Calculations on Y3In5 (space group Cmcm) (axes b < a < c) with r2SCAN meta-GGA yield an a-axis lattice constant of 9.887 Å, a cell parameter along the b axis of 8.055 Å and a lattice parameter c of 10.366 Å.

Calculations on TiO2 (rutile) (epitaxial (111) film, +1% misfit strain, C2/c phase, ideal rutile frame with a ≤ b) with r²SCAN+rVV10 (remark: not checked against measurements; its symmetry isn't settled) yield a cell parameter a of 4.616 Å, a unit-cell edge length b of 4.616 Å, a lattice parameter c of 2.950 Å, a V/Z of 31.42 Å^3 and a largest absolute difference between a cell angle and 90° of 0.6 deg.

Calculations on zincblende Al0.75Sc0.25N with 16.7% Ga cation substitution (fully relaxed, single Al28Sc12Ga8N48 SQS) with DFT-LDA yield a unit-cell parameter a of 4.476 Å.

Calculations on polar orthorhombic (Pca21) Hf0.5Zr0.5O2 with Ce on 6.25% of the cation sites ((111) film at +2% biaxial strain, one quasi-random Hf15Zr15Ce2O64 cell) with r2SCAN meta-GGA (remark: not checked against measurements) yield a unit-cell parameter a of 5.333 Å, a cell parameter b of 5.125 Å and a lattice constant c of 5.140 Å.

With DFT-LDA, we obtain for AlN in the NaCl (B1) structure with 6.25% germanium on the metal sites and compensating metal vacancies on 2.08% of them (fully relaxed, single Al44Ge3N48 SQS) (remark: not checked against measurements) a unit-cell parameter a of 4.020 Å.

With r²SCAN+rVV10, we obtain for rocksalt MgO with 2 Mg replaced by Be in a supercell of 16 formula units (single SQS realization, lattice and atoms fully relaxed at zero pressure, Cm, axes a_pc ≤ b_pc ≤ c_pc) (remark: not checked against measurements) a cell parameter a of 4.163 Å, a unit-cell edge length b of 4.163 Å, a lattice parameter c of 4.179 Å, a V/Z of 18.11 Å^3 and a largest absolute difference between a cell angle and 90° of 0.6 deg.

Calculations on rock-salt TiC (space group Fm-3m) with DFT (PBEsol) yield an a-axis lattice constant of 4.293 Å. As measured, TiC (Fm-3m) has a = 4.329 Å (face-centred cubic).

With r²SCAN+rVV10, we obtain for polar orthorhombic (Pca21) ZrO2 with Sc on 6.25% of the cation sites and compensating vacancies on 1.56% of the O sites ((111) film at 0% biaxial strain, one quasi-random Zr30Sc2O63 cell) (remark: not checked against measurements) a unit-cell parameter a of 5.257 Å, a cell parameter b of 5.055 Å and a lattice constant c of 5.101 Å.

With DFT (PBEsol), we obtain for orthorhombic Pca2_1 ZrO2:Ge with Ge on 6.25% of cation sites and the dopants put into adjacent cation planes in turn, the planes normal to the polar phase's c axis (no applied stress or strain, modeled with a Zr30Ge2O64 cell) (remark: not checked against measurements) a unit-cell parameter a of 5.277 Å, a cell parameter b of 5.037 Å and a lattice constant c of 5.059 Å.

Calculations on layered hexagonal (held flat) GaN with B on 16.7% of the cation sites (clamped to the wurtzite phase's (0001) plane at 0% biaxial strain, one quasi-random Ga40B8N48 cell) with DFT-LDA (remark: not checked against measurements) yield a unit-cell parameter a of 3.049 Å and a lattice constant c of 5.279 Å.

Calculations on perovskite SrTiO3 with 1 Ba for Sr in 4 formula units ((110) film at 0% biaxial strain, space group Pm, pseudocubic axes a ≤ b) with DFT (PBEsol) (remark: not checked against measurements; for one orientation of the dopants) yield a cell parameter a of 3.919 Å, a unit-cell edge length b of 3.919 Å, a lattice parameter c of 3.918 Å, a V/Z of 60.18 Å^3, a mean interoctahedral B–X–B bond angle of 174.7 deg and a largest absolute difference between a cell angle and 90° of 0.1 deg.

With r2SCAN meta-GGA, we obtain for Zn/Hf co-substituted wurtzite GaN with cation-site fractions of 12.5% Zn and 12.5% Hf (fully relaxed, single Ga36Zn6Hf6N48 SQS) (remark: not checked against measurements) a unit-cell parameter a of 3.249 Å and a lattice constant c of 5.212 Å.

Calculations on Heusler YAg2In with DFT (PBEsol) yield an a-axis lattice constant of 6.880 Å. As measured, it has a = 6.914 Å (diffraction).

With DFT (PBEsol), we obtain for Mg/Zr co-substituted wurtzite GaN with cation-site fractions of 4.17% Mg and 4.17% Zr (fully relaxed, single Ga44Mg2Zr2N48 SQS) (remark: not checked against measurements) a unit-cell parameter a of 3.208 Å and a lattice constant c of 5.199 Å.

With DFT-LDA, we obtain for nitrogen-deficient layered hexagonal AlN (no buckling allowed) with Zn at a cation fraction of 6.25% compensated by vacancies at 2.08% of the nitrogen positions (fully relaxed, single Al45Zn3N47 SQS) (remark: not checked against measurements) a unit-cell parameter a of 3.290 Å and a lattice constant c of 4.124 Å.

Calculations on perovskite SrTiO3 with 1 Mg for Sr in 8 formula units (stress-free, space group Amm2, pseudocubic axes a ≤ b ≤ c) with DFT (PBEsol) (remark: not checked against measurements) yield a cell parameter a of 3.839 Å, a unit-cell edge length b of 3.918 Å, a lattice parameter c of 3.918 Å, a V/Z of 58.93 Å^3, a mean interoctahedral B–X–B bond angle of 165.3 deg and a largest absolute difference between a cell angle and 90° of 0.8 deg.

With DFT-LDA, we obtain for perovskite CaHfO3 ((110) film at +2% biaxial strain, space group Pnma, pseudocubic axes a ≤ b) (remark: not checked against measurements) a cell parameter a of 3.929 Å, a unit-cell edge length b of 3.929 Å, a lattice parameter c of 4.016 Å, a V/Z of 61.94 Å^3, a mean interoctahedral B–X–B bond angle of 145.3 deg and a largest absolute difference between a cell angle and 90° of 2.6 deg.

Calculations on Zn/Si co-substituted wurtzite AlN with cation-site fractions of 16.7% Zn and 16.7% Si ((0001) film, -1% epitaxial strain, one Al32Zn8Si8N48 SQS supercell) with r²SCAN+rVV10 (remark: not checked against measurements) yield a unit-cell parameter a of 3.067 Å and a lattice constant c of 5.025 Å.

With r2SCAN meta-GGA, we obtain for A15 Mo3Ga an a-axis lattice constant of 4.939 Å. In the lab, it shows a = 4.94 Å (A15).

Calculations on Al/F co-substituted rutile TiO2 (1 Ti-site Al and 1 O-site F per 8 f.u.) (energetically most favorable arrangement found, stress-free monoclinic cell (Cm), referred to ideal rutile axes with a ≤ b) with r²SCAN+rVV10 (remark: not checked against measurements) yield a cell parameter a of 4.571 Å, a unit-cell edge length b of 4.571 Å, a lattice parameter c of 2.943 Å, a V/Z of 30.74 Å^3 and a largest absolute difference between a cell angle and 90° of 0.9 deg.

With r2SCAN meta-GGA, we obtain for a random fcc Cu0.75Zn0.25 alloy an a-axis lattice parameter of 3.628 Å, an average bond length between copper atoms of 2.558 Å, an average Cu-Zn bond length, d_avg of 2.566 Å and an average bond length between zinc atoms of 2.628 Å.

With DFT (PBEsol), we obtain for perovskite GdAlO3 (stress-free, space group Pnma, pseudocubic axes a ≤ b ≤ c) a cell parameter a of 3.704 Å, a unit-cell edge length b of 3.719 Å, a lattice parameter c of 3.719 Å and a V/Z of 51.23 Å^3.

With r2SCAN meta-GGA, we obtain for zb-AlN:Zn,Zr with Zn on 25% and Zr on 25% of cation sites (fully relaxed, single Al24Zn12Zr12N48 SQS) (remark: not checked against measurements) a unit-cell parameter a of 4.579 Å.

Calculations on TiO2 (rutile) ((001) epi film at 50% of full lattice-matching strain to RuO2, sp. gr. P42/mnm, ideal rutile coordinates with a ≤ b) with r²SCAN+rVV10 (remark: not checked against measurements) yield a cell parameter a of 4.525 Å, a unit-cell edge length b of 4.525 Å, a lattice parameter c of 2.977 Å and a V/Z of 30.47 Å^3.